According to HSEsol, BiSeBr [P3m1] has a calculated bandgap of 1.78 eV. In the lab, BiSeBr (Pnma) shows an optical gap of 1.54 eV (light polarised E perpendicular to c).
According to DFT-PBEsol, Ta2NbW8 [C2/m] (at 6 gigapascals) has a volume of 15.8 Å^3/atom.
According to DFT (r2SCAN), BaCaHgP2 [P1] (ordering with P1 symmetry, 50% of pairs unlike) has a formation energy per atom of -0.93 eV atom⁻¹.
According to HSE12, Hf2AuAl [I4/mmm] has a density of states within about 0.2 eV of the Fermi energy of 0.530 states/eV per atom and an average Fermi velocity of 5.535 10⁵ m/s.
At the DFT-PBEsol level, AlGaTe3 [Pmm2] (remark: doubtful: the gap is so narrow that the bands may be inverted) shows a hole effective mass (harmonic mean over directions) of 0.550 mₑ.
At the HSE06+D3 level, Ta2Se5 [Pmmn] (under biaxial strain of -2% in the (001) plane) shows a calculated bandgap of 1.25 eV.
According to AK13, K2SrCdSb2 [P-4m2] has a CBM effective mass of 0.35 mₑ.
According to DFT (r2SCAN), YPb2 [I4_1/amd] has a formation energy per atom of -0.26 eV atom⁻¹. Experimentally, YPb2 (phase not stated) has a formation enthalpy of -111.7 kJ/mol (direct isoperibol calorimetry).
According to r²SCAN-L, L12 VPt3 has a volume of 15.1 Å^3/atom. Measurements on VPt3 (Pm-3m) find a volume of 14.49 Å³/atom (diffraction).
According to DFT (r2SCAN), Pt4AgPdGe2 [Cm] (remark: doubtful: it includes the strain energy of another functional's geometry) has a formation energy per atom of -0.26 eV atom⁻¹.
According to DFT-PBEsol, SrPtAl2 [P2_1/m] has a density of states within about 0.4 eV of the Fermi energy of 0.468 states/eV per atom, a Voigt–Reuss–Hill shear modulus of 37.76 GPa, a Young's modulus (Voigt–Reuss–Hill average) of 94.57 GPa, a frequency of the highest optical mode at Γ in the computed cell of 345.6 cm⁻¹, a νH of 0.252 and a longitudinal acoustic velocity (polycrystalline average) of 4.204 km/s.
At the DFT-PBEsol level, PbBiSe2F [P4/nmm] (in the unit cell of BaBiSe2F) shows a strong optical absorption onset E_onset at 10 μm⁻¹ of 1.094 eV, a reflectance (589 nm) of 49.48 %, a refractive index at 589 nm of 3.150, an extinction coefficient at 589 nm of 2.778, a refractive index at 193 nm of 0.974 and an extinction coefficient at 193 nm of 1.524.
According to MACE-MPA-0 (machine-learned potential), Nb5IrGa2 [I4/mmm] has a volume of 17.0 Å^3/atom.
At the rev-vdW-DF2 level, HfSnPtTe6 [P3m1] (at 4.5 GPa) shows a volume of 26.7 Å^3/atom.
At the HSE06+D3(BJ) level, Cd2Al2Te4Se [P-3m1] shows a calculated bandgap of 0.97 eV.
According to PET-OMat-S (machine-learned potential), MgPd4Pt4 [I4/mmm] has a Voigt–Reuss–Hill shear modulus of 56.90 GPa, a Young's modulus (Voigt–Reuss–Hill average) of 154.4 GPa, an elastic tensor component C11 of 299.3 GPa, an elastic tensor component C12 of 101.8 GPa, an elastic tensor component C13 of 148.8 GPa and an elastic tensor component C33 of 225.9 GPa.
According to HISS, Cr4Zn2CAs [P-3m1] has a net spin moment of 1.97 μ_B/atom.
At the DFT (LDA) level, V2Ir3Zn [P4/mmm] (at 4.5 gigapascals) shows a density of states within about 0.2 eV of the Fermi energy of 0.887 states/eV per atom.
At the SCAN+rVV10 level, WCo2 [C2/m] (remark: doubtful: it includes the strain energy of another functional's geometry) shows a formation energy per atom of 0.18 eV atom⁻¹.
According to DFT (LDA), In2BiSb [P-4m2] has a calculated bandgap of 0.00 eV.
According to PET-OMat-S (machine-learned potential), BaMoSe3 [P6_3/mmc] has a softest optical mode frequency at q = 0 (negative if unstable) of -92.91 cm⁻¹.
According to DFT-PBEsol, KVSe2 [P6_3/mmc] has a calculated smallest valence-to-conduction band gap at the same k-point of 0.662 eV.
At the hybrid DFT (HSE06) level, Rb3RhH6 [Fm-3m] (at 3 gigapascals) shows a lattice parameter along the a axis of 8.440 Å, a density of 4.037 g/cm3, an average distance from each atom to its closest neighbor of 2.016 Å, a shortest bond length from Rh to its first coordination sphere of 1.650 Å, a longest Rh–neighbour distance in the first coordination sphere of 1.650 Å and a volumetric strain of -9.481 %.
At the AM05 level, RbLiPtF6 [P312] shows a bulk modulus K of 22 GPa.